Computed values

- ReHCl6 (P-1): r2SCAN+rVV10 volume per atom 22 Å3/atom
- MgAgGa6 (Cmmm): r²SCAN volume per atom 18 Å3/atom
- LiPbNpBr6 (P-31c): r2SCAN+rVV10 volume per atom 32 Å3/atom
- NaAgRuF6 (P-31c): r²SCAN volume per atom 15 Å3/atom
- V2O5 (vanadia) (Cmcm): r2SCAN+rVV10 volume per atom 14 Å3/atom [expt.: V2O5 (Pmmn): volume 12.65 Å³/atom (diffraction)]
- Sr2PdPt3 (R-3m): r²SCAN volume per atom 20 Å3/atom
- HfZr2Ni3Al3 (Amm2): r²SCAN volume per atom 16 Å3/atom
- NH4MnF3 (Pnma): r2SCAN+U volume per atom 8 Å3/atom
- Zn6Ga2Al (C2/m): r²SCAN volume per atom 16 Å3/atom
- LiYCu2As2 (P-3m1): r²SCAN volume per atom 16 Å3/atom
- YSc7 (Fm-3m): r²SCAN volume per atom 26 Å3/atom
- Ba3Pb2MgO6 (P-3m1): r²SCAN volume per atom 18 Å3/atom
- IrZn4Ga (C2/c): r²SCAN volume per atom 14 Å3/atom
- ZnPuF6·3H2O (C2/c): r²SCAN volume per atom 10 Å3/atom
- HfFeRuSn (F-43m): r²SCAN volume per atom 16 Å3/atom
- NaCu2SbCl6 (R-3): r2SCAN+rVV10 volume per atom 24 Å3/atom
- Mg2ScPaS6 (R3): r²SCAN volume per atom 22 Å3/atom
- V4WS8 (P6_3/mmc): r²SCAN volume per atom 16 Å3/atom
- TaAu3 (P-6m2): r²SCAN volume per atom 18 Å3/atom
- Mg4NbRh5 (P4/mmm): r²SCAN volume per atom 15 Å3/atom
- Ca2GaGe2 (P4/mbm): r²SCAN volume per atom 22 Å3/atom
- CuCdPu2O8 (Cmmm): r2SCAN+U volume per atom 13 Å3/atom
- ScHf3Ga12 (P4mm): r²SCAN volume per atom 17 Å3/atom
- NbMnIr6 (P-6m2): r²SCAN volume per atom 14 Å3/atom